Calculated properties

Task: estimate the WC result for TaVO₅ [Pmn2₁] (+1.6% biaxial (010) strain at constant perpendicular cell length).
Answer: calculated smallest direct gap 1.659 eV

Q: What does DFT (PBE) give for Fe3AlO6 [R3] (-0.8% uniaxial strain along [0001])?
A: The mean transverse strain is 0.203 %.

Task: estimate the RPBE result for PtAu [P6̄m2].
Answer: bulk modulus 179 GPa

Task: estimate the DFT (PBEsol) result for ZnSbPO [P4/nmm] (3 GPa).
Answer: volume 15 Å³ per atom

Task: estimate the DFT (PBE) result for ordered CdSe₀.₅Te₀.₅ [P3m1].
Answer: lowest optical phonon at the zone centre (negative if imaginary) 30.01 cm⁻¹

Q: What does SevenNet-l3i5 (machine-learned potential) give for KCu₃O₂ [R3̄m]?
A: The bulk modulus is 49 GPa.

Q: What does GW (G0W0 from PBEsol) give for zinc silicon nitride [P3m1]?
A: The calculated band gap is 1.8 eV.

Q: What does MACE-MPA-0 (machine-learned potential) give for ordered Sc₀.₈Ga₀.₂N [R3̄m]?
A: The bulk modulus is 200 GPa.

Task: estimate the DFT (PBEsol) result for SnSi3 [P3m1] (at 3 GPa) (remark: without LO-TO splitting).
Answer: top optical phonon 477 cm⁻¹

Task: estimate the CHGNet 0.3.0+D3(BJ) (machine-learned potential) result for zinc-blende GaSb [F-43m] (-3% biaxial strain in the (111) plane) (remark: without LO-TO splitting).
Answer: top optical phonon 137 cm⁻¹
Experiment gives GaSb (F-43m) a highest zone-centre phonon of 226 cm⁻¹ (by Raman scattering, on a bulk sample).

Q: What does PET-OMat-S (machine-learned potential) give for Nb3Mn3Al2 [R3m]?
A: The volume is 15 Å³ per atom.

Task: estimate the HSE06 hybrid DFT result for ordered Sc₀.₂₅Al₀.₂₅In₀.₅N [P2/m] (+2% biaxial (001) strain at constant perpendicular cell length).
Answer: calculated smallest direct gap 1.890 eV